DFT results

* NaCl-type scandium arsenide, biaxially strained by +1% in the (001) plane: PW91 density of states N(E) averaged over approximately EF ± 0.2 eV 0.134 states/eV per atom
* tetragonal Ir2Si2Y in No. 139: PBEsol+SOC density of states N(E) averaged over approximately EF ± 0.2 eV 0.349 states/eV per atom
* face-centered cubic iridium, uniaxial strain ε = +1.2% along [001]: PBEsol density of states N(E) averaged over approximately EF ± 0.2 eV 0.899 states/eV per atom, average Fermi velocity 8.018 10⁵ m/s, direction-averaged ωp 10.67 eV, intraband plasma frequency ωp (E ∥ ab) 10.64 eV, free-carrier plasma energy in the c direction 10.72 eV, orientationally averaged ρλ figure of merit 3.694 10⁻¹⁶ Ω m² [lab value: Ir (Fm-3m): product of resistivity and mean free path 3.8 10⁻¹⁶ Ω m² (film, 295 K, by Fuchs' model, Fuchs-Sondheimer fit of resistivity against thickness)]
* trigonal AgCuSn2 in No. 164: PBE density of states N(E) averaged over approximately EF ± 0.2 eV 0.359 states/eV per atom, average Fermi velocity 10.25 10⁵ m/s
* rhombohedral HfN2Zr in No. 160: PBEsol density of states N(E) averaged over approximately EF ± 0.2 eV 0.337 states/eV per atom, average Fermi velocity 6.356 10⁵ m/s, VRH shear modulus G 83.15 GPa, E_Hill 218.8 GPa, elastic stiffness coefficient c11 314.8 GPa, elastic stiffness coefficient c12 143.3 GPa
* trigonal C2MoV in No. 164: PBEsol density of states N(E) averaged over approximately EF ± 0.2 eV 0.721 states/eV per atom, average Fermi velocity 3.144 10⁵ m/s, VRH shear modulus G 201.4 GPa, E_Hill 502.4 GPa, elastic stiffness coefficient c11 521.2 GPa, elastic stiffness coefficient c12 156.7 GPa
* trigonal Ga3N2P in No. 156: PBE density of states N(E) averaged over approximately EF ± 0.2 eV 0.072 states/eV per atom
* rock-salt TaC in Fm-3m, at 6 GPa: revTPSS density of states N(E) averaged over approximately EF ± 0.2 eV 0.301 states/eV per atom, average Fermi velocity 9.985 10⁵ m/s